Computed values

ordered Cs0.5Rb0.5Cl (P-3m1), +3% biaxial strain in the (0001) plane by PBE0 => computed lowest direct bandgap 6.930 eV
Ga5InN6 (P3m1), -0.5% biaxial strain in the (0001) plane by r²SCAN => average volume per atom 11.9 A^3/atom
monoclinic TiO, +1% biaxial strain in the (001) plane by LDA (remark: doubtful) => mean density of states in a window of roughly ±0.2 eV centred on E_F 0.417 states/eV per atom
cubic perovskite PbSnO3, +1% uniaxial strain along [001] by CHGNet 0.3.0 (machine-learned potential) => average volume per atom 14.1 A^3/atom [measured: unstrained PbSnO3 (Fd-3m): volume = 15.39 Å³/atom (diffraction)]
ordered SrZr0.25Ti0.75O3 (Pmmm), at 6 GPa by PBEsol => longest Ti bond length in the first coordination shell 1.967 Å, volume change -3.104 %
Co2NiSi6 (I4/mmm), +2.4% biaxial strain in the (001) plane by PBEsol => mean density of states in a window of roughly ±0.2 eV centred on E_F 0.245 states/eV per atom, ΔE vs. the undeformed cell 10.01 meV per atom, mean in-plane stress (negative in compression) 5.196 GPa
TiPdSi2 (Pmc2_1), +1.5% biaxial strain in the (001) plane by PET-OMat-S (machine-learned potential) => ΔE vs. the undeformed cell 3.999 meV per atom, mean in-plane stress (negative in compression) 2.873 GPa
ordered Sn1.5Ge1.5N4 (P-6) by r²SCAN+rVV10 (remark: doubtful) => harmonic average of the effective mass of holes over crystal directions 1.586 m0
ordered Si0.5Ge0.5 (P3m1), -1.5% uniaxial strain along [1-100], other dimensions held by PBE => lowest zone-center optical phonon frequency (negative if imaginary) 60.94 cm⁻¹
MoPd2Co3Si3 (Amm2) by MACE-MPA-0 (machine-learned potential) => lowest zone-center optical phonon frequency (negative if imaginary) 101.4 cm⁻¹
SrCaFeBiO6 (F-43m), on the lattice of SrCaFeNbO6 by PBEsol => ⟨d_NN⟩ 2.014 Å, Bi-site bond length averaged over the 6 nearest neighbours 2.035 Å
Ba3HfSn2O9 (P4/mmm), +0.5% uniaxial strain along [110] by PET-MAD-S 1.6 (machine-learned potential) => ΔE vs. the undeformed cell 0.298 meV per atom, stress along the uniaxial loading direction (positive for tension) 1.282 GPa